Al3P2As (P3m1) by DFT (LDA) → mean atomic volume 20.8 Å^3/atom
Ga2Sc3N5 (C2/m) by DFT-PBEsol → mean atomic volume 10.5 Å^3/atom
Ir2Ru (Immm) by BEEF-vdW → mean atomic volume 14.4 Å^3/atom
ordered Mg0.75Zn0.25O (Cmmm), (001) in-plane biaxial strain of +3.6% by MS1 → mean atomic volume 10.0 Å^3/atom
Ba3Al2Zn (P4/mmm) by AM05 → mean atomic volume 32.8 Å^3/atom
WMoSi4 (P4/mmm) by SCAN+rVV10 → mean atomic volume 13.3 Å^3/atom
AgCuHgSiSe4 (I-4) by SCAN+rVV10 → mean atomic volume 23.6 Å^3/atom
monoclinic NaN3 by vdW-DF-cx → mean atomic volume 14.7 Å^3/atom
CaHgBr2 (R-3m) by DFT-PBEsol → mean atomic volume 40.4 Å^3/atom
Sr4Bi2O (I4/mmm) by MACE-MPA-0 (machine-learned potential) → mean atomic volume 32.0 Å^3/atom
ordered In0.5Al0.5As0.5Sb0.5 (Pmm2), at a pressure of 1 GPa by DFT-PBEsol → mean atomic volume 27.9 Å^3/atom
Zr4ZnGa (I422) by DFT-PBEsol → mean atomic volume 19.5 Å^3/atom
V3RuN (Pm-3m) by GAM → mean atomic volume 12.0 Å^3/atom
InAlS3 (R3c) by DFT-r2SCAN → mean atomic volume 19.5 Å^3/atom
CuAg (P6/mmm) by SOGGA → mean atomic volume 15.9 Å^3/atom
SrAsH (P21/m) by LAK → mean atomic volume 23.1 Å^3/atom
Cu5Ge (R32), (0001) in-plane biaxial strain of +0.8% by DFT-HSE06 → mean atomic volume 12.6 Å^3/atom
MoCo (Pmma) by DFT-HSE06 → mean atomic volume 12.4 Å^3/atom
MoPd4 (R-3m) by DFT-HSE06 → mean atomic volume 14.9 Å^3/atom
NbRu2Pt (P4/mmm) by PET-MAD-S 1.6 (machine-learned potential) → mean atomic volume 14.8 Å^3/atom
ε-Au3In, -3% [001] uniaxial strain by TM → mean atomic volume 17.9 Å^3/atom [observed: unstrained Au3In (Pmmn): volume = 17.98 Å³/atom (diffraction)]
BaCdOS (P63mc) by PET-OMAD-S+D3(BJ) (machine-learned potential) → mean atomic volume 22.5 Å^3/atom
BaZnO2 (Cmcm) by DFT-r2SCAN → mean atomic volume 15.5 Å^3/atom [observed: BaZnO2 (P3121): volume = 17.00 Å³/atom (diffraction)]
CsKTe (F-43m) by DFT-PBEsol → mean atomic volume 50.9 Å^3/atom
KHS (I4mm) by SCAN → mean atomic volume 24.9 Å^3/atom
ordered Ba2Zn0.5Cd0.5 (P2/m) by HISS → mean atomic volume 46.7 Å^3/atom
Y2PtZn (Amm2) by PET-OMAD-S (machine-learned potential) → mean atomic volume 21.8 Å^3/atom
LaSi3 (Pmmn) by DFT-HSE06 → mean atomic volume 19.5 Å^3/atom
NiPtGe (F-43m) by DFT-PBEsol → mean atomic volume 14.8 Å^3/atom
Sc2AlN3 (Pmmm) by DFT-PBEsol → mean atomic volume 10.4 Å^3/atom
ordered Ge0.3Si0.7 (R3m), (0001) in-plane biaxial strain of +0.75% by r2SCAN-L → mean atomic volume 21.0 Å^3/atom
AuPt (Pmmn) by DFT-PBEsol → mean atomic volume 16.0 Å^3/atom